* cubic ruthenium ditelluride, 1 GPa: PBEsol (remark: without LO-TO splitting) highest optical phonon frequency at Γ 240 1/cm [measured: RuTe2 (Pa-3) at ambient pressure: highest zone-centre phonon = 247 cm⁻¹ (single crystal, 80 K, far-infrared reflectance peak)]
* Cs$_4$OCl$_2$ [I4/mmm]: SevenNet-l3i5 (machine-learned potential) (remark: without LO-TO splitting) highest optical phonon frequency at Γ 139 1/cm
* cubic Laves phase NbCr$_2$, (001)-plane biaxial strain: +1%: HSE06 (remark: without LO-TO splitting) highest optical phonon frequency at Γ 417 1/cm
* Cu$_7$Co [Fm$\bar{3}$m]: r2SCAN (remark: not the ground state; without LO-TO splitting) highest optical phonon frequency at Γ 269 1/cm
* Ga$_5$P$_3$Sb$_2$ [I$\bar{4}$m2]: r2SCAN (remark: without LO-TO splitting) highest optical phonon frequency at Γ 356 1/cm
* MgHfZnGa [Pmmm], cell parameters taken from MgTiZnGa: PBEsol (remark: without LO-TO splitting) highest optical phonon frequency at Γ 334 1/cm
* Ba$_3$SrAg$_4$Se$_6$ [Cm], -1.5% (100) biaxial strain, out-of-plane dimension fixed: HSE06 (remark: without LO-TO splitting) highest optical phonon frequency at Γ 179 1/cm
* Al$_2$Tl$_2$SSe$_3$ [P3m1], (0001)-plane biaxial strain: -1%: PET-OMat-S (machine-learned potential) (remark: without LO-TO splitting) highest optical phonon frequency at Γ 380 1/cm
* LiSrTlCl$_6$ [P312]: r2SCAN (remark: without LO-TO splitting) highest optical phonon frequency at Γ 233 1/cm
* La$_6$InPb$_3$ [Pmm2]: r2SCAN (remark: doubtful: it relaxed to a cell whose proportions differ from the given one's by over 8%; without LO-TO splitting) highest optical phonon frequency at Γ 134 1/cm
* YSc$_2$InN$_4$ [P4/mmm], (001)-plane biaxial strain: +1%: MACE-MPA-0 (machine-learned potential) (remark: without LO-TO splitting) highest optical phonon frequency at Γ 490 1/cm
* TiV$_2$S$_4$Se$_2$ [P$\bar{3}$m1]: rVV10 (remark: without LO-TO splitting) highest optical phonon frequency at Γ 382 1/cm